Calculated properties

[rSCAN] AuBr6CuK2 (space group No. 139), on the lattice of K2CuAuCl6: density of states within about 0.2 eV of the Fermi level = 0.156 states/eV per atom
[GGA-PBEsol] FeCo2B (space group Pnma), -0.5% biaxial strain in the (100) plane: density of states within about 0.4 eV of the Fermi level = 0.954 states/eV per atom, spin polarisation near the Fermi level = -49.09 %, largest spin moment on one atom = 2.270 μB, energy relative to the unstrained cell = 0.281 meV/atom, mean in-plane stress, positive in tension = -1.073 GPa
[rVV10] C14H14B2N2O12Pt (space group P-1), at 6 GPa (remark: doubtful: the cell isn't fully relaxed; without LO-TO splitting): highest zone-center phonon = 3419 cm⁻¹
[HLE16] C26H16Te2 (space group No. 13): electron effective mass = 5.95 electron masses
[r2SCAN+D3(BJ)] C2H9N4O4P (space group No. 9) (remark: doubtful): electron effective mass = 3.37 electron masses
[r2SCAN meta-GGA] Pt7Ta6 (space group No. 166): density of states within about 0.4 eV of the Fermi level = 0.747 states/eV per atom, shear modulus (Hill average) = 79.20 GPa, Young's modulus (Hill average) = 215.9 GPa, elastic constant C11 = 467.8 GPa, elastic constant C12 = 192.0 GPa, elastic constant C13 = 146.1 GPa
[PET-OMat-S (machine-learned potential)] In2Zn (space group No. 225): bulk modulus = 37 GPa
[AK13] ordered Cd0.25Mg0.75O (space group No. 166) (remark: doubtful): hole mass (harmonic mean over directions) = 1.201 m_e
[SOGGA11] MnPt4Zn (space group No. 123) (remark: not the ground state): density of states within about 0.2 eV of the Fermi level = 0.688 states/eV per atom, spin polarisation near the Fermi level = 34.69 %, largest spin moment on one atom = 3.656 μB
[r2SCAN meta-GGA] FeIr3Ni2 (space group No. 65): longitudinal speed of sound in a polycrystal = 5.197 km/s, transverse speed of sound in a polycrystal = 2.795 km/s, elastic Debye temperature = 398.2 K
[GGA-PBEsol] ordered Mg0.25Zn0.75O (space group No. 6), +0.75% uniaxial strain along [001] (remark: doubtful): static dielectric constant = 8.8
[LDA+U] CoO2Rb (space group No. 194): calculated band gap = 2.21 eV
[optB88-vdW] IrTa (space group No. 129): density of states within about 0.2 eV of the Fermi level = 0.855 states/eV per atom, mean Fermi velocity = 4.319 10⁵ m/s
[r2SCAN meta-GGA] ordered Ge0.5Sn0.25Si0.25O2 (space group No. 47): density = 6.016 g/cm³, mean distance to the nearest neighbour = 1.858 Å, lattice constant a = 2.916 Å, lattice constant b = 6.250 Å, lattice constant c = 6.361 Å, mean distance from the Sn site to its 6 nearest neighbours = 2.006 Å
[r2SCAN meta-GGA] Co2Ni5PdPt (space group No. 2), P-1 order with 0% unlike pairs: volume = 11.7 Å³ per atom
[HSE06 hybrid DFT] rhombohedral LaNiO3: volume = 11.0 Å³ per atom; vs lab value: volume = 11.25 Å³/atom (diffraction)
[WC] Co2Mn (space group No. 227): volume = 11.8 Å³ per atom
[GGA-PBEsol] Cd3Zn4SSe6 (space group Cm), +1.5% uniaxial strain along [010], other dimensions held: hole mass (harmonic mean over directions) = 0.213 m_e, energy relative to the unstrained cell = 1.296 meV/atom, uniaxial stress, positive in tension = 1.363 GPa
[r2SCAN meta-GGA] Ga2AsSb (space group R3m): formation energy = -0.31 eV per atom
[r2SCAN meta-GGA] AuCaIn (space group No. 62), at 2 GPa: volume = 23.3 Å³ per atom; vs lab value: AuCaIn (Pnma) at ambient pressure: volume = 23.72 Å³/atom (diffraction)
[r2SCAN meta-GGA] GePd2 (space group No. 189), on the lattice of Ni2Ge: calculated band gap = 0.00 eV
[LC-ωPBE] tetragonal CaO4W: calculated band gap = 11.22 eV
[EV93] ordered Ba1.5Sr0.5SnO3 (space group No. 164): electron effective mass = 0.63 electron masses
[MACE-MPA-0 (machine-learned potential)] V6MnCo (space group Cmmm), Cmmm order: transverse speed of sound in a polycrystal = 2.938 km/s, elastic Debye temperature = 423.3 K